With SevenNet-0 (machine-learned potential), we obtain for rutile VO₂ (under uniaxial strain of +2.4% in the [001] direction) a cell volume per atom of 10.3 Å3/atom. As measured, unstrained VO2 (P42/mnm) has a volume of 9.77 Å³/atom (diffraction).
Calculations on PbSi₂C₂Sn (Imm2) (under 3 GPa pressure) with PET-OMAD-S (machine-learned potential) yield a cell volume per atom of 16.9 Å3/atom.
With WC, we obtain for a sheet of WReS3Te a DOS within ~0.2 eV of EF of 0.577 states/eV per atom.
With PBEsol, we obtain for Ni₆PtMn (P4/mmm) a computed energy gap of 0.00 eV.
Calculations on BeCd₃S₂Se₂ (P3m1) with MACE-MPA-0 (machine-learned potential) (remark: without LO-TO splitting) yield a highest phonon wavenumber at q = 0 (without LO–TO splitting) of 509 1/cm.
Calculations on GeSi₂O₆ (C2) (under uniaxial strain of -1.2% in the [001] direction) with PBEsol yield a cell parameter a of 8.694 Å, a b of 4.929 Å, a unit cell dimension c of 5.439 Å, a crystallographic density Dx of 3.203 g/cc, an average nearest-neighbor distance of 1.638 Å and a shortest Si nearest-neighbour distance of 1.622 Å.
With PW91, we obtain for HgZn3S4 (P3m1) a hole conductivity effective mass (directional harmonic mean) of 0.404 m₀.
With MS2, we obtain for ordered Na₀.₇₅Li₀.₂₅S (P3̄m1) ((0001)-plane biaxial strain: -2.4%) a computed direct gap Eg,dir of 1.886 eV.
Calculations on Pb₂CGe (P3m1) with PBE+D3(BJ) yield a formation energy from the elements of 1.06 eV per atom.
Calculations on HfNb3Se5O3 (Pmm2) with SevenNet-l3i5 (machine-learned potential) (remark: without LO-TO splitting) yield a highest phonon wavenumber at q = 0 (without LO–TO splitting) of 660 1/cm.
Calculations on Hf3Zr4Sn (Pmm2) (+1.5% uniaxial strain along [001]) with PBE yield a cell parameter a of 3.212 Å, a b of 10.17 Å, a unit cell dimension c of 5.620 Å, a crystallographic density Dx of 9.217 g/cc, an average nearest-neighbor distance of 3.132 Å and a shortest Hf nearest-neighbour distance of 3.114 Å.
With r²SCAN, we obtain for WO3 (Pm-3m) a formation energy from the elements of -2.28 eV per atom. As measured, it has a formation enthalpy of -843 kJ/mol (ReO3 type).
Calculations on ordered Sn₀.₂₅Ge₀.₇₅S₀.₂₅Se₀.₇₅ (Pm) (under 1 GPa pressure) with LDA yield an average electron effective mass of 0.20 m₀.
With PBEsol, we obtain for In3AsSb2 (P3m1) a formation energy from the elements of -0.08 eV per atom.
Calculations on GaSc₂N₃ (I4/mmm) with SevenNet-l3i5 (machine-learned potential) yield a C44 of 134.8 GPa, a Poisson's ratio (Hill) of 0.250, a speed of sound (longitudinal, polycrystalline) of 8.435 km/s, a transverse acoustic velocity vT in polycrystalline form of 4.871 km/s and a ΘD (elastic) of 722.5 K.
With PET-OMAD-S (machine-learned potential), we obtain for zinc blende Si₀.₅Ge₀.₅ (F4̄3m) ((110)-plane biaxial strain: +1.2%) (remark: without LO-TO splitting) a highest phonon wavenumber at q = 0 (without LO–TO splitting) of 397 1/cm. Experiment gives Si0.5Ge0.5 (diamond-type random alloy, Fd-3m) a highest zone-centre phonon of 490 cm⁻¹ (film, 300 K, Raman scattering).